Computed values

GGA-PBEsol gives C1 Cr2 N1 (P-6m2, No. 187) an average volume per atom of 7.9 Å³ per atom. r²SCAN gives ordered W0.5Mo0.5 (R3, No. 146) ((10-10) in-plane biaxial strain of -1.2%) an average volume per atom of 15.9 Å³ per atom. vdW-DF-C09 gives Mo2 Re1 S8 Ti1 (Imm2, No. 44) an average volume per atom of 17.4 Å³ per atom. GFN1-xTB (tight binding) gives NbW2MoS8 (Pmm2) (+1% biaxial strain in the (010) plane) an average volume per atom of 17.3 Å³ per atom. PET-OMat-S (machine-learned potential) predicts that ordered Hf0.5Zr0.5SiO4 (I-4m2, No. 119) has an average volume per atom of 11.1 Å³ per atom. SevenNet-l3i5 (machine-learned potential) predicts that Al1 In1 O3 (Pm-3m, No. 221) has an average volume per atom of 10.3 Å³ per atom. r²SCAN gives Fe1 Pd1 Si4 (R-3m, No. 166) an average volume per atom of 14.2 Å³ per atom. PET-MAD-S 1.6 (machine-learned potential) predicts that Cd4SnSiO8 (I-4) (-1.5% uniaxial strain along [001]) has an average volume per atom of 14.7 Å³ per atom. Measurements on unstrained MoTe2 (P63/mmc) find a volume of 24.96 Å³/atom (diffraction). LDA gives β-molybdenum(IV) telluride ((001) in-plane biaxial strain of -0.8%) an average volume per atom of 24.8 Å³ per atom. When unstrained As1 Fe1 Mn1 (P4/nmm) is measured, the volume is 14.00 Å³/atom (diffraction). PET-OMat-S (machine-learned potential) predicts that As1 Fe1 Mn1 (P4/nmm, No. 129) (+1.5% [110] uniaxial strain) has an average volume per atom of 13.8 Å³ per atom. GGA-PBE predicts that Al8 Cu4 Y1 (I4/mmm, No. 139) has an average volume per atom of 15.4 Å³ per atom. GFN1-xTB (tight binding) gives SnGe (F-43m) an average volume per atom of 28.3 Å³ per atom. PET-OMat-S (machine-learned potential) gives Cl1 Hf2 N1 (P-6m2, No. 187) an average volume per atom of 14.9 Å³ per atom. MACE-MPA-0 (machine-learned potential) predicts that ordered Mg0.25Cd0.25Zn0.5O (P3m1, No. 156) (P3m1 chemical order, 40% hetero-pairs) has an average volume per atom of 13.4 Å³ per atom. rev-vdW-DF2 predicts that WNbSe3Te (P3m1) (+1% biaxial strain in the (0001) plane) has an average volume per atom of 22.7 Å³ per atom. Experimentally, Ta2O5 (Pmmm) has a volume of 12.73 Å³/atom (diffraction). LDA gives ditantalum pentoxide (Cmmm, No. 65) an average volume per atom of 13.6 Å³ per atom. GFN1-xTB (tight binding) predicts that C2 Ge2 Si3 Zr1 (R3m, No. 160) (under 16 GPa pressure) has an average volume per atom of 14.6 Å³ per atom. MACE-MPA-0 (machine-learned potential) predicts that CaMgCuS3 (P-6) has an average volume per atom of 21.1 Å³ per atom. SevenNet-0 (machine-learned potential) predicts that ordered Hf0.75Zr0.25O2 (P-42m, No. 111) has an average volume per atom of 11.4 Å³ per atom. GGA-PBEsol gives Co1 Ni3 Si4 (Pm, No. 6) an average volume per atom of 11.7 Å³ per atom. PBE+D3(BJ) predicts that ordered Mg0.75Zn0.25O (R-3m, No. 166) (-1% [11-20] uniaxial strain) has an average volume per atom of 9.4 Å³ per atom. rev-vdW-DF2 gives Ta1 W4 (R-3m, No. 166) an average volume per atom of 16.2 Å³ per atom. Measurements on unstrained HgSe (F-43m) find a volume of 28.07 Å³/atom (diffraction). GGA-PBEsol gives zinc-blende mercury(II) selenide ((001) in-plane biaxial strain of +4.5%) an average volume per atom of 29.3 Å³ per atom. In the lab, GeSe (Pnma) shows a volume of 22.57 Å³/atom (diffraction). LDA predicts that α-germanium(II) selenide has an average volume per atom of 21.4 Å³ per atom.